Calculated properties

When the neutral carbon vacancy (VC) (site 2 of 2) in 4H-silicon carbide (32-atom cell) is calculated with GFN1-xTB (tight binding) (remark: doubtful), the calculated widest gap near the Fermi level is 0.380 eV. As measured, undoped SiC (4H, P63mc) has a band gap of 3.2 eV (indirect).
When a tetragonal silicon diselenide(110) slab (I-42d) (6.0 Å film) is calculated with AM05, the electron affinity is 4.24 eV.
When a niobium dopant on a zirconium site (NbZr) in trigonal ZrTi2N3 (P-3m1) (25% Nb) is calculated with DFT-r2SCAN, the density of states within about 0.4 eV of the Fermi level is 0.401 states/eV per atom.
We ran RPBE+D3 on zinc-blende GaSb (F-43m) and found that its calculated gap between filled and empty levels is 0.155 eV.
When a MnP-type palladium monogermanide(001) slab (Pnma) (6.3 Å film) is calculated with DFT-PBEsol (remark: doubtful: it includes the strain energy of another functional's geometry), the surface energy is 1.36 J/m2.
We ran DFT-PBEsol on tetragonal CrFeAs (P4/nmm) (remark: doubtful; without LO-TO splitting) and found that its top optical phonon is 331 cm-1. Measurements on CrFeAs (P-62m) find a highest zone-centre phonon of 318 cm⁻¹ (295 K, polarised infrared reflectance).
We ran DFT-PBEsol on a (100) film of CrO2 (about 9 Å thick) and found that its net moment is 0.67 μB/atom.
We ran DFT-PBE on the (11-20) surface of ferroelectric LiNbO3 (R3c) (10.3 Å film) and found that its electron affinity is 3.91 eV. In experiments on LiNbO3 (R3c), the electron affinity is 1.5 eV.
When a rhombohedral SnGe4SeTe4(11-20) slab (R3m) (6.3 Å film) is calculated with DFT-r2SCAN, the ionization energy is 5.09 eV.
We ran DFT-PBEsol on a neutral Ta interstitial in Ta2O5 (Pbam) (28-atom cell) and found that its net spin moment of the cell is 0.999 μB.
We ran DFT-PBE on an orthorhombic TaNbAsP(010) slab (Imm2) (8.5 Å film) and found that its surface energy is 2.52 J/m2.
We ran DFT-r2SCAN on a rhombohedral HfTiC2(10-10) slab (R-3m) (3.7 Å film) and found that its electron affinity is 3.36 eV.
We ran DFT-PBEsol on neutral thorium on the aluminum site (ThAl) (12-fold site) in tetragonal ThCr4Al8 (I4/mmm) (26-atom cell, from the pure elements) and found that its defect formation energy is 2.02 eV.
When half-Heusler ScPdSb (F-43m) is calculated with PW91, the volume is 21.7 Å³/atom.
When a 2D sheet of tetragonal CuSnO2 (P4mm) (1 layer) is calculated with LDA+U, the work function is 5.53 eV.
When a cubic germanium(110) slab (Ia-3) (9.8 Å film, hydrogen-capped) is calculated with DFT (LDA) (remark: doubtful: it includes the strain energy of another functional's geometry), the surface energy relative to the bulk and H2 molecules is 0.134 J/m².
When the (11-20) surface of alpha-Ti (P63/mmc) (4.3 Å film) is calculated with DFT-PBEsol, the surface energy is 2.06 J/m2. In the lab, Ti (P63/mmc) shows a mean surface energy of 1.7 J/m².
We ran DFT-PBEsol on a (001) film of TaB (about 8 Å thick, with Mo for the outermost Ta) and found that its mean distance to the nearest neighbour is 2.045 Å, its height between the outermost atoms is 6.074 Å and its distance from a replaced site to the nearest atom of the rest of the film is 2.269 Å.
We ran PET-OMat-S (machine-learned potential) on a tetragonal ZnIn2(101) slab (I4/mcm) (4.4 Å film) and found that its surface energy is 0.45 J/m2.
We ran r2SCAN+rVV10 on neutral interstitial nitrogen (N_i) in rhombohedral Cd2Al3CrS8 (R-3m) (28-atom cell) and found that its net spin moment of the cell is 5 μB and its largest spin moment on one atom is 2.708 μB.
When a fluorite-type platinum dialuminide(111) slab (6.8 Å film) is calculated with DFT-PBE, the density of states within about 0.2 eV of the Fermi level is 0.446 states/eV per atom.
When a neutral Cu interstitial in Tl4GeSnF12 (P-3m1) (36-atom cell) is calculated with DFT (LDA), the largest shift of a host atom is 0.432 Å.
We ran DFT-r2SCAN on a selenium dopant on an arsenic site (SeAs) (site 2 of 4) in rhombohedral GaAl4PAs4 (R3m) (1 in 16) (remark: doubtful: it includes the strain energy of another functional's geometry) and found that its substitution energy is 0.64 eV.
We ran DFT-PBE on C substituting for N (next to 2 In, 1 Sc and 3 Y) in Y2Sc2InN5 (C2/m) (1 in 15) (remark: doubtful: the moment doesn't fit the electron count, so bands are partly filled on this k-mesh) and found that its net spin moment of the cell is 0.561 μB and its largest spin moment on one atom is 0.160 μB.
When Ca3NbO4 (Pm-3m) is calculated with SevenNet-l3i5 (machine-learned potential), the volume is 13.2 Å³/atom.
When a sheet of In2GaSb3Te9 is calculated with DFT-PBEsol (remark: doubtful: the gap is so narrow that the bands may be crossed or inverted), the calculated band gap is 0.10 eV.
We ran SevenNet-0 (machine-learned potential) on Au2CuSn3 (P-3m1) and found that its energy of formation is -0.15 eV/atom.
We ran DFT-PBEsol on a rock-salt titanium nitride(001) slab (6.3 Å film) and found that its density of states within about 0.2 eV of the Fermi level is 0.398 states/eV per atom.
When trigonal GaAlNAs (P3m1) is calculated with MACE-MPA-0 (machine-learned potential), the energy of formation is -0.34 eV/atom.
When Bi4SeS5 (Pm) is calculated with SevenNet-l3i5+D3(BJ) (machine-learned potential), the shear modulus (Hill average) is 18.04 GPa, the Young's modulus (Hill average) is 46.59 GPa, the highest zone-centre vibration of the computed cell is 254.8 cm⁻¹ and the energy of mixing from Bi2Se3 and Bi2S3 in the R-3m structure is -2.208 meV/atom.
We ran DFT (LDA) on a tetragonal Mg2SnSiN4(100) slab (I-4) (4.7 Å film) and found that its electron affinity is 3.71 eV.
We ran WC on S substituting for N in Si2N2O (Cmc21) (1 in 12) (remark: doubtful: it includes the strain energy of another functional's geometry) and found that its substitution energy is 4.69 eV.